Calculated properties

MS2 predicts that LiBH4 (Pnma) has a length of lattice vector a of 7.110 angstrom, a length of lattice vector b of 4.364 angstrom and a c-axis lattice parameter of 6.517 angstrom.
BEEF-vdW gives Rb$_{4}$Ge(P$_{2}$Se$_{6}$)$_{2}$ (Pca2$_{1}$) a length of lattice vector a of 14.820 angstrom, a length of lattice vector b of 7.635 angstrom and a c-axis lattice parameter of 25.110 angstrom. Experimentally, it has a = 14.188, b = 7.357, c = 24.291 Å (293 K, diffraction, on the paper's own axes).
DFT (PBE) gives cesium iodate (R3m) a length of lattice vector a of 6.737 angstrom and a c-axis lattice parameter of 8.459 angstrom. When CsIO3 (R3m) is measured, a = 6.605 Å.
optB88-vdW gives cesium hexafluorohafnate (P$\bar{3}$m1) a length of lattice vector a of 6.375 angstrom and a c-axis lattice parameter of 4.959 angstrom. In the lab, it shows a = 6.39, c = 5 Å (diffraction).
BLYP predicts that Cs$_{5}$P$_{5}$Se$_{12}$ (P$\bar{4}$) has a length of lattice vector a of 14.948 angstrom and a c-axis lattice parameter of 8.051 angstrom. As measured, Cs5P5Se12 (P-4) has a = 13.968, c = 7.546 Å (292 K, diffraction).
optB88-vdW predicts that Fe$_{3}$Al$_{2}$Si$_{4}$ (Cmcm) has a length of lattice vector a of 3.650 angstrom, a length of lattice vector b of 12.246 angstrom and a c-axis lattice parameter of 10.114 angstrom. Experiment gives it a = 3.669, b = 12.385, c = 10.147 Å (293 K, diffraction, on the paper's own axes).
vdW-DF-cx predicts that RbSc(SeO$_{3}$)$_{2}$ (P6$_{3}$mc) has a length of lattice vector a of 5.646 angstrom and a c-axis lattice parameter of 11.886 angstrom. Experiment gives it a = 5.593, c = 12.233 Å (298 K, diffraction).
optB86b-vdW predicts that perovskite NaOsO$_{3}$ has a length of lattice vector a of 5.389 angstrom, a length of lattice vector b of 7.574 angstrom and a c-axis lattice parameter of 5.326 angstrom. As measured, NaOsO3 (Pnma) has a = 5.338, b = 5.383, c = 7.582 Å (orthorhombic perovskite, single crystal, Pbnm setting, single-crystal XRD, on the paper's own axes).